First-principles data

crystal  symmetry  system  functional  remark  result  measured
TiVO4  I-4m2, #119  -  r²SCAN  -  lattice constant a 3.753 Å; lattice constant c 9.447 Å; density 4.063 g/cm³; mean distance to the nearest neighbour 1.917 Å  -
MgSn5O6  P4mm, #99  (001) biaxial strain, ε∥ = +2%, ε⊥ = 0  HSE06@PBE  -  computed band gap 1.32 eV  -
NpSn3  Pm-3m, #221  -  HSE06  -  magnetic moment 0.00 μB per atom  -
AuSnBi  C2  -  TM  -  density of states within about 0.2 eV of the Fermi level 0.454 states/eV per atom  -
K2LiScBr6  I4/m, #87  -  HSE06  -  volume 30.2 Å³ per atom  -
LuCoGe3  I4mm, #107  -  SevenNet-l3i5 (machine-learned potential)  -  lowest optical phonon at the zone centre (negative if imaginary) 58.99 cm⁻¹  -
NbNi4  R-3m, #166  -  r2SCAN+rVV10  -  formation energy 0.17 eV per atom  -
La3In4Ge2  C2/m, #12  -  r²SCAN  -  density 6.756 g/cm³; mean distance to the nearest neighbour 2.876 Å; lattice constant a 12.26 Å; lattice constant b 4.539 Å; lattice constant c 9.156 Å; β of the conventional cell 99.77 °  -
SrCoPdO6  P-31m, #162  +2% uniaxial deformation along [0001], cell otherwise fixed  r²SCAN  -  computed band gap 0.00 eV  -
Ba4Pt  Pm-3m, #221  +1.5% (001) biaxial strain  HSE06  -  density of states within about 0.2 eV of the Fermi level 0.750 states/eV per atom; energy relative to the unstrained cell 2.182 meV/atom; mean in-plane stress, positive in tension 0.467 GPa  -
LuTiNO2  Imma, #74  -  mBJ  -  onset of strong absorption (10 per μm) 2.285 eV; reflectance at 589 nm 26.26 %; refractive index at 589 nm 3.075; extinction coefficient at 589 nm 0.274; refractive index at 193 nm 2.196; extinction coefficient at 193 nm 0.994  -
L21 MnCu2Sb  -  -  PET-OMat-S (machine-learned potential)  without LO-TO splitting  highest zone-center phonon 153 cm⁻¹  -
Al4BN4As  R3m, #160  -  MACE-MPA-0 (machine-learned potential)  -  elastic constant C44 3.19 GPa; Poisson's ratio (Hill average) 0.395  -
alpha-elemental chromium  -  -0.5% (001) biaxial strain  TPSS  -  density of states within about 0.2 eV of the Fermi level 0.676 states/eV per atom; mean Fermi velocity 5.433 10⁵ m/s; energy relative to the unstrained cell 1.086 meV/atom; mean in-plane stress, positive in tension -3.031 GPa  -
TiAl3-type VPt3  -  -1.2% (001) biaxial strain  r²SCAN  -  density of states within about 0.2 eV of the Fermi level 0.733 states/eV per atom; mean Fermi velocity 4.182 10⁵ m/s; spin polarisation near the Fermi level 39.03 %; largest spin moment on one atom 1.250 μB; energy relative to the unstrained cell 5.393 meV/atom; mean in-plane stress, positive in tension -4.906 GPa  unstrained VPt3 (phase not stated): ordered moment 1 μB (for V, 1.7 K, atomically ordered)
InGa6N7  R3m  -  r²SCAN  -  electron effective mass 0.15 electron masses  -
Cr3NiP4  Cm, #8  -  r²SCAN  doubtful: it includes the strain energy of another functional's geometry  energy relative to the Pm order 34.94 meV/atom  -
PbBiAsSe5  P-1, #2  -  r2SCAN+rVV10  -  computed smallest direct gap 1.141 eV  -
C4H4GaI3N2  P-1, #2  -3.6% (010) biaxial strain  r2SCAN+D3(BJ)  -  volume 18.4 Å³ per atom  unstrained C4H4GaI3N2 (P-1): volume 19.56 Å³/atom (123 K, diffraction)
ZnIn2SnO6  R3, #146  -  MACE-MPA-0 (machine-learned potential)  -  bulk modulus 140 GPa  -
Sc2MnAuC  P4/mmm, #123  -  PBEsol+SOC  not the ground state  density of states within about 0.2 eV of the Fermi level 0.918 states/eV per atom; largest orbital moment on one atom, in size 0.028 μB  -
MnFeCoNi  Pmmm, #47  under 3 GPa pressure  MACE-MPA-0 (machine-learned potential)  -  volume 11.3 Å³ per atom  -
MnB4 (manganese tetraboride)  Pnnm, #58  -  GGA-PBEsol  -  volume 7.1 Å³ per atom  MnB4 (C2/m): volume 7.33 Å³/atom (diffraction)
CoNiPd2  P-6m2, #187  -  TM  -  density of states within about 0.2 eV of the Fermi level 1.263 states/eV per atom; spin polarisation near the Fermi level -76.37 %; largest spin moment on one atom 1.999 μB  -